{"formula": "Al2RuMnMg2", "sg": "#65", "xc": "DFT-PBEsol", "calculated density [g/cc]": 3.922, "mean distance to the closest neighbouring atom [Å]": 2.581, "mean Ru–neighbor distance (10 nearest neighbors) [Å]": 2.650, "mean Mn–neighbor distance (10 nearest neighbors) [Å]": 2.663}
{"formula": "Hf2N2S", "sg": "#71", "case": "under uniaxial strain of -3.6% in the [010] direction, other dimensions fixed", "xc": "DFT-PBEsol", "uniaxial normal stress (compression negative) [GPa]": -11.35}
{"formula": "NbTa2VC4", "sg": "#65", "xc": "PET-MAD-S 1.6 (machine-learned potential)", "incompressibility [GPa]": 246}
{"formula": "1T-stannic selenide", "sg": "#164", "case": "ε_[1-100] = +2.25%, uniaxial", "xc": "r²SCAN+D3(BJ)-ATM", "average volume per atom [Å3/atom]": 26.8, "lab value": "unstrained SnSe2 (P-3m1): volume = 25.64 Å³/atom (diffraction)"}
{"formula": "Al3Zn3SbAs2Se3", "sg": "#8", "xc": "r²SCAN+D3(BJ)-ATM", "harmonic mean of the directional hole effective masses [mₑ]": 0.269, "mixing enthalpy with respect to R3m ZnAlAsSe and R3m ZnAlSbSe [meV atom⁻¹]": 1.939}
{"formula": "RuNiPd8V2", "sg": "#12", "case": "ε_[010] = +2.4%, uniaxial", "xc": "DFT-HSE06", "average volume per atom [Å3/atom]": 14.0}
{"formula": "Cu5Ag", "sg": "P2/m", "xc": "LDA (VWN)", "calculated bandgap [eV]": 0.00}
{"formula": "CsKLi2Te2", "sg": "P-3m1", "xc": "PET-OMAD-S+D3(BJ) (machine-learned potential)", "minimum optical phonon frequency ω_min at the Γ point (imaginary modes negative) [cm⁻¹]": 57.06}
{"formula": "Cu3PSSe3", "sg": "#8", "xc": "DFT-r2SCAN", "lattice parameter a [Å]": 7.630, "b [Å]": 7.693, "cell parameter along the c axis [Å]": 6.527, "calculated density [g/cc]": 5.205, "mean distance to the closest neighbouring atom [Å]": 2.234, "conventional unit-cell parameter β [degrees]": 125.2}
{"formula": "gallium monoarsenide (GaAs)", "sg": "#194", "xc": "DFT-HSE06", "calculated bandgap [eV]": 0.00, "lab value": "GaAs (phase not stated): band gap = 1.42 eV (crystalline material)"}
{"formula": "TeS2", "sg": "R-3m", "case": "-3% biaxial strain in the (0001) plane", "xc": "vdW-DF3-opt2", "minimum optical phonon frequency ω_min at the Γ point (imaginary modes negative) [cm⁻¹]": 126.9}
{"formula": "MoLi2OF5", "sg": "#8", "xc": "DFT-r2SCAN", "maximum site-projected spin moment [Bohr magnetons]": 0.537}